First-principles data

compound & symmetry & case & functional & remark & result & experimental value \\
\hline
CdCaPH & P63mc & - & AM05 & - & computed minimum vertical band gap 1.458 eV & - \\
C6H6O7 & P212121 & pressurized to 1.5 GPa & HSE06+D3(BJ) & - & computed minimum vertical band gap 6.226 eV; hole effective mass (harmonic mean over directions) 7.320 m_0 & - \\
PbGe2Si5 & Pmm2 & - & DFT-HSE06 & - & computed minimum vertical band gap 0.740 eV; median photon energy hν for optical transitions 4.053 eV & - \\
C20H14N2O8 & P-1 & pressurized to 4 GPa & HSE06+D3(BJ) & - & computed minimum vertical band gap 2.587 eV & - \\
zirconium triselenide (ZrSe3) & Cmcm & - & GFN1-xTB (tight binding) & doubtful: the gap is so narrow that the bands may be crossed or inverted & computed minimum vertical band gap 0.469 eV & - \\
ordered SnTe0.125Se0.875 & Cm & - & SOGGA & - & computed minimum vertical band gap 0.784 eV & - \\
indium germanate (In2Ge2O7) & Fd-3m & - & revM06 & - & computed minimum vertical band gap 5.307 eV & In2Ge2O7 (C2/m): band gap = 4.43 eV \\
ordered AlP0.25As0.25Sb0.5 & Cm & -3% [001] uniaxial strain & DFT-HSE06 & - & computed minimum vertical band gap 1.706 eV; hole effective mass (harmonic mean over directions) 0.251 m_0; total energy per atom referenced to zero strain 7.406 meV per atom; σ (uniaxial, tension positive) -3.067 GPa & - \\
YNaK2Cl6 & R-3 & -3% equibiaxial strain in (0001) & DFT-r2SCAN & - & computed minimum vertical band gap 5.988 eV & - \\
chalcopyrite silver indium selenide & - & - & DFT-HSE06 & - & computed minimum vertical band gap 0.982 eV; median photon energy hν for optical transitions 5.459 eV & band gap = 1.23 eV (approximate value) \\
ZnCd5Se5Te & Pmm2 & - & DFT-r2SCAN & - & computed minimum vertical band gap 0.878 eV & - \\
AlInTeSe2 & Cm & lattice fixed to that of InAlTeS2 & HSE06+D3(BJ) & - & computed minimum vertical band gap 1.263 eV; hole effective mass (harmonic mean over directions) 0.497 m_0 & - \\
ordered W0.5Mo0.5Se0.75Te1.25 & Cm & pressurized to 8 GPa & DFT-r2SCAN & - & computed minimum vertical band gap 1.042 eV & - \\
cubic cesium silver bismuth chloride & - & -2.25% equibiaxial strain in (001) & DFT-HSE06 & - & computed minimum vertical band gap 3.831 eV; hole effective mass (harmonic mean over directions) 0.404 m_0; total energy per atom referenced to zero strain 4.589 meV per atom; average in-plane normal stress (+ tensile, − compressive) -1.063 GPa & - \\
BYNO (Ba2YNbO6) & Fm-3m & - & GW (G0W0@PBE) & - & computed minimum vertical band gap 4.487 eV & band gap = 3.8 eV (powder, diffuse reflectance) \\
Sr4Ba2N3H3 & C2/m & +1% equibiaxial strain in (010) & DFT-r2SCAN & - & computed minimum vertical band gap 2.030 eV & - \\
2H-strontium nickelate & - & pressurized to 6 GPa & revM06 & - & computed minimum vertical band gap 5.093 eV; median photon energy hν for optical transitions 7.832 eV & - \\
GaCsTe2 & Ama2 & strained +0.75% in shear between [100] and [001] & optB88-vdW & - & computed minimum vertical band gap 1.583 eV & - \\
Ba3Ge4 & Cmmm & - & DFT-r2SCAN & doubtful: the gap is so narrow that the bands may be crossed or inverted & computed minimum vertical band gap 0.140 eV & - \\
α-krypton difluoride & - & pressurized to 2 GPa & rev-vdW-DF2 & - & computed minimum vertical band gap 2.783 eV & - \\
Ge2H2Cl4 & P21/c & - & PBE0-1/3 & - & computed minimum vertical band gap 6.865 eV & - \\
Bi2WO6 & C2/m & - & M06 & - & computed minimum vertical band gap 3.907 eV & - \\
Ag2SiO3 & P212121 & +0.75% biaxial strain in the (001) plane & B3LYP & - & computed minimum vertical band gap 2.451 eV & - \\
C2H8MgN2O4S2 & P21/c & - & rVV10 & - & computed minimum vertical band gap 3.841 eV & - \\